1. Na3In2GaO6 in P-31m: DD-PBE0 theoretical Eg 4.9 eV
2. B4PN3 in Imm2: evGW@r2SCAN theoretical Eg 3.0 eV
3. InAl3P3Sb in P3m1: r2SCAN50 theoretical Eg 3.1 eV
4. FeIn in P4/mmm: LDA theoretical Eg 0.0 eV
5. CdGa2O4 in Fd-3m, using the CdIn2O4 cell parameters: HSE06 theoretical Eg 2.2 eV
6. In2BP3 in Imm2: HSE06 theoretical Eg 1.0 eV
7. 1T-PtTe2, shear strain of +2.25% between the [1-100] and [11-20] directions: r2SCAN+SOC theoretical Eg 0.0 eV [experiment: PtTe2 (layered 1T, P-3m1): band gap 0.5 eV (monolayer, scanning tunneling spectroscopy)]
8. Hf2ZrSSe5 in Cm, -2% biaxial strain in the (001) plane: r2SCAN theoretical Eg 0.5 eV
9. Sn4AsBr5 in C2/m: evGW0@PBEsol theoretical Eg 1.0 eV
10. Ga4Al3N7 in R3m: PBEsol theoretical Eg 2.2 eV
11. ZnGa2GeN4 in I-42m: LDA+U theoretical Eg 1.8 eV [experiment: ZnGa2GeN4 (alloy, P63mc): band gap 3.02 eV]
12. HfPt2Ge3 in Pm: HSE06 theoretical Eg 0.0 eV
13. chalcopyrite BeSiN2 in I-42d: LDA theoretical Eg 3.5 eV
14. NaTlCaS2 in C2/m: HSE06 theoretical Eg 2.6 eV
15. FrK3F4 in Cmmm: rMGGAC theoretical Eg 6.3 eV
16. α-Sn, +4.5% (001) biaxial strain: r2SCAN theoretical Eg 0.0 eV [experiment: unstrained Sn (α, Fd-3m): band gap 0.0 eV (300 K)]
17. Cs2PbBr3I in I4mm: r2SCAN theoretical Eg 2.5 eV
18. SnGeSSe in R3m, under an applied pressure of 1 GPa: WC+SOC theoretical Eg 0.2 eV
19. lautite (CuAsS): HSE06 (remark: doubtful) theoretical Eg 0.6 eV
20. rock-salt CaSe in Fm-3m: r2SCAN theoretical Eg 2.5 eV [experiment: band gap 3.85 eV (NaCl type, single crystal, 2 K, indirect, X conduction band to Gamma valence band)]
21. Mg2CuGaSe4 in I-42m: DSH theoretical Eg 2.8 eV
22. SrAuIn2Ge in I4mm, -0.5% uniaxial strain along [110]: rVV10 theoretical Eg 0.0 eV
23. Pt4GaAl3 in P4/mmm: HSE06 theoretical Eg 0.0 eV
24. Cs2NaNbSe4 in I-42m: HSE06 theoretical Eg 2.6 eV